First-principles data

r²SCAN gives ordered Si2.5Sn1.5C in Cm a shortest distance from Si to its first shell of neighbours of 1.810 Å and a longest distance from Si to its first shell of neighbours of 2.745 Å.

EAM (force field) gives TaMo7 in P4/mmm (uniaxial strain ε = -1.6% along [110]) an energy relative to the unstrained cell of 4.263 meV/atom and a uniaxial stress, positive in tension of -5.374 GPa.

AM05 predicts that Cs2CdTiO4 in I-4 has a calculated band gap of 3.32 eV.

LAK predicts that ordered Ba0.25Sr0.75ZrO3 in Amm2 has a mean electron mass of 0.66 m_e.

GFN1-xTB (tight binding) predicts that Rh7Cd in Fm-3m has a longitudinal speed of sound in a polycrystal of 4.989 km/s, a transverse speed of sound in a polycrystal of 2.721 km/s and an elastic Debye temperature of 371.9 K.

vdW-DF-cx predicts that Sc3Tl in Pm-3m (remark: without LO-TO splitting) has a top optical phonon of 225 cm-1.

r²SCAN predicts that TaNb3N4 in P21/m (at 6 GPa) (remark: doubtful: the cell's symmetry or starting geometry may have kept it from a lower structure) has a volume of 10.6 Å³/atom.

HISS predicts that Co2Cu2Ni3 in Cm has a net moment of 0.95 μB/atom.

WC predicts that CaNi2Sb2 in I4/mmm has a density of states within about 0.2 eV of the Fermi level of 0.492 states/eV per atom.

MACE-MPA-0 (machine-learned potential) gives ScCo2Sn in P4/mmm (P4/mmm-ordered, unlike-pair fraction 33%) a volume of 15.1 Å³/atom. As measured, ScCo2Sn (Fm-3m) has a volume of 14.81 Å³/atom (diffraction).

r²SCAN predicts that In2BiAs in P-4m2 has a bulk modulus of 45 GPa.

GGA-PBEsol gives InSnO3 in P-31m a hole mass (harmonic mean over directions) of 0.780 m_e, a shear modulus (Hill average) of 28.50 GPa, a Young's modulus (Hill average) of 77.01 GPa, an elastic constant C11 of 160.7 GPa and an elastic constant C12 of 67.35 GPa.

r2SCAN+D3(BJ) predicts that C7H7Cl2CuN7 in P-1 (under an applied pressure of 3 GPa) (remark: doubtful: two programs disagree under rVV10) has a longest distance from Cl to its first shell of neighbours of 2.793 Å.

GGA-PBEsol predicts that manganese monotelluride in P63/mmc has a lattice constant a of 3.990 Å, a density of 7.050 g/cm³, a mean distance to the nearest neighbour of 2.782 Å, a shortest distance from Te to its first shell of neighbours of 2.782 Å and a longest distance from Te to its first shell of neighbours of 2.782 Å. Measurements on it find a = 4.14, c = 6.7 Å (NiAs type) and a density of 6 g/cm³ (hexagonal, 298 K).

TM predicts that RbInAs in C2/m has an energy of formation of -0.42 eV/atom.

GGA-PBEsol predicts that ordered Zr0.5Ti0.5TaSi2Ge2 in Pmm2 has a calculated band gap of 0.00 eV.

r2SCAN+D3(BJ) gives ordered W0.5Mo0.5S0.5SeTe0.5 in P3m1 a volume of 20.9 Å³/atom.

HSE06 gives Ba2Sr2TiGeS8 in Pm a volume of 27.1 Å³/atom.

rev-vdW-DF2 gives Zr2S in P63/mmc (under an applied pressure of 10 GPa) a calculated band gap of 0.00 eV.

HSE06 predicts that Ba5Al6 in P-6m2 has a bulk modulus of 29 GPa.

GGA-PBEsol gives AlGaSSe2 in Imm2 a volume of 27.1 Å³/atom.

r²SCAN predicts that Mo5Ge3 in I4/mcm (-1.5% uniaxial strain along [001]) has a volume of 14.9 Å³/atom.

GGA-PBEsol predicts that PtIrGeSi in Pm ((010) in-plane biaxial strain of +1.5%) has a density of states within about 0.2 eV of the Fermi level of 0.191 states/eV per atom, an energy relative to the unstrained cell of 6.177 meV/atom and a mean in-plane stress, positive in tension of 4.269 GPa.

mBEEF predicts that TaSn3S2Se6 in P3m1 has a density of states within about 0.4 eV of the Fermi level of 0.199 states/eV per atom.

GGA-PBEsol gives VNi7Ge2 in I4/mmm (under an applied pressure of 2 GPa) a volume of 12.0 Å³/atom.

r²SCAN gives Ti3VO8 in C222 (-0.75% biaxial strain in the (100) plane) (remark: doubtful: the cells may be in different spin or electronic states, so their differences needn't come from the stated change) a shortest distance from O to its first shell of neighbours of 1.912 Å.

r²SCAN gives Ir2AgRh3Ni2Al8 in Amm2 a volume of 13.3 Å³/atom.

rev-vdW-DF2 predicts that Zr2WTiTe8 in C2/m has a calculated band gap of 0.00 eV.

MGGAC gives UCoP2 in P4/nmm (uniaxial strain ε = +2% along [001]) a calculated band gap of 0.00 eV.

DD-RSH-CAM+SOC predicts that ThZrTiO6 in Cm (uniaxial strain ε = -0.8% along [100]) has a calculated band gap of 6.38 eV.

r²SCAN gives NbMoCo in Cm (under an applied pressure of 5 GPa) a volume of 14.3 Å³/atom.

GGA-PBEsol predicts that CrGeAl2 in I4/mmm (under an applied pressure of 20 GPa) has a net moment of 0.00 μB/atom.